DFT results

monoclinic calcium titanium silicate (CaTiSiO₅) (C2/c, no. 15)
functional: AM05
bulk modulus K: 124 GPa
observed: bulk modulus 131.4 GPa (titanite A2/a, isothermal, high-pressure A2/a phase, fit to data above 3.6 GPa, K' fixed at 4, high-pressure X-ray diffraction)

euclase (BeAlSiO₄(OH))
functional: r2SCAN+D4
bulk modulus K: 159 GPa
observed: bulk modulus 159 GPa (euclase, single crystal, isothermal, pressure derivative assumed 4, static compression)

quartz-type gallium arsenate
functional: optB86b-vdW
average volume per atom: 13.7 Å3/atom
observed: volume 13.63 Å³/atom (293 K, diffraction)

inverse spinel magnesium ferrite (Imma, no. 74)
functional: r2SCANh
a-axis lattice constant: 5.894 Å
unit-cell edge length b: 5.907 Å
lattice constant c: 8.326 Å

monoclinic RbAuI₃ (C2/m, no. 12), structure relaxed with r2SCAN+rVV10
functional: DD-r2SCANH
computed minimum vertical gap between the valence and conduction bands: 1.03 eV

monoclinic lithium zirconate
functional: vdW-DF-cx
computed band gap: 3.89 eV
observed: smallest direct gap 5.5 eV (powder, UV-vis diffuse reflectance)

orthorhombic LuCoC₂ (Amm2, no. 38)
functional: optB86b-vdW
heat of formation: -0.41 eV/atom

double perovskite barium zinc tungstate
functional: PBE0
computed band gap: 5.35 eV

CoF2 (P42/mnm)
functional: HSEsol
computed minimum vertical gap between the valence and conduction bands: 4.76 eV

alpha-trimanganese tetraoxide, cell and ions relaxed in r2SCAN+U
functional: HISS
computed band gap: 3.65 eV

alpha-ZrSi (Pnma)
functional: HSE06
average volume per atom: 17.5 Å3/atom
observed: volume 17.41 Å³/atom (diffraction)

orthorhombic dicalcium ferrite (Ca₂Fe₂O₅) (Pnma, no. 62)
functional: vdW-DF-cx
average volume per atom: 12.2 Å3/atom
observed: volume 12.46 Å³/atom (diffraction)

tetragonal HfAu (P4/nmm, no. 129)
functional: HSE06
average volume per atom: 19.4 Å3/atom

MnP-type platinum monogermanide
functional: r2SCAN-L
a-axis lattice constant: 5.834 Å
unit-cell edge length b: 3.741 Å
lattice constant c: 6.157 Å
observed: a = 5.732, b = 3.701, c = 6.088 Å (diffraction, on the paper's own axes)

tetragonal Cs₂Hg₆S₇ (P4₂nm, no. 102)
functional: BEEF-vdW
computed band gap: 0.66 eV
observed: band gap 1.61 eV

cubic LaRu₄P₁₂ (Im3̄, no. 204)
functional: vdW-DF2
a-axis lattice constant: 8.355 Å
observed: a = 8.06 Å (filled skutterudite)

spinel iron chromite
functional: PBE+U
Fe spin magnetic moment ms: 3.30 μ_B
Cr spin magnetic moment ms: 2.48 μ_B

zinc selenide (ZnSe)
functional: r2SCAN0
computed minimum vertical gap between the valence and conduction bands: 3.41 eV
observed: band gap 2.8 eV (bulk)

cubic triniobium tin
functional: AM05
sound velocity, longitudinal: 5.03 km s⁻¹
shear sound velocity: 2.06 km s⁻¹
Debye temperature: 264 K
observed: Debye temperature 228 K (0 K, calorimetric, sintered at 1700 C)

cristobalite-like boron phosphate
functional: r2SCAN
average volume per atom: 10.5 Å3/atom
observed: volume 10.38 Å³/atom (diffraction)

c-zirconium(IV) nitride
functional: vdW-DF2
a-axis lattice constant: 6.978 Å
observed: a = 6.74 Å (cubic (c-Zr3N4))

wolframite-type MnMoO4 (P2/c)
functional: HSE06
electronic part of the relative permittivity (εel): 5.18

zabuyelite (lithium carbonate)
functional: r2SCAN
electronic part of the relative permittivity (εel): 2.33

MnGeAs2 (I-42d)
functional: MS2
remark: in its own antiferromagnetic order
net magnetization: 0.00 Bohr magnetons per atom

hexagonal rhenium diboride
functional: BEEF-vdW
a-axis lattice constant: 2.910 Å
lattice constant c: 7.505 Å
observed: a = 2.899, c = 7.493 Å (synchrotron powder XRD)

B2 ZrRu (Pm-3m)
functional: rev-vdW-DF2
heat of formation: -0.67 eV/atom
observed: formation enthalpy -137 kJ/mol, or -0.712 eV/atom (calorimetry)

rock-salt niobium monocarbide (Fm3̄m, no. 225)
functional: optB88-vdW
TO phonon frequency at Γ: 513 1/cm
observed: zone-centre TO phonon 567 cm⁻¹ (zone-centre optical mode, TO and LO not distinguished)

wurtzite beryllium oxide (P6₃mc, no. 186)
functional: r2SCAN
heat of formation: -2.97 eV/atom
observed: formation enthalpy -611 kJ/mol (from combustion enthalpy of the element)

orthorhombic BaLa₂In₂S₇ (Pbam, no. 55)
functional: rev-vdW-DF2
a-axis lattice constant: 11.587 Å
unit-cell edge length b: 12.385 Å
lattice constant c: 4.071 Å

bismuthinite (Bi2S3) (Pnma)
functional: revPBE+D3
electronic part of the relative permittivity (εel): 15.4
observed: electronic permittivity 10.9 (orthorhombic)

AgTe (Pnma)
functional: r2SCAN
computed minimum vertical gap between the valence and conduction bands: 0.52 eV
observed: band gap 0.73 eV (orthorhombic)

orthorhombic tantalum(V) nitride
functional: HSE06
remark: without LO-TO splitting
highest-frequency Γ mode without LO–TO splitting: 911 1/cm
observed: Ta3N5 (orthorhombic Ta3N5, Cmcm): highest zone-centre phonon 910 cm⁻¹ (film, 300 K, Raman spectroscopy)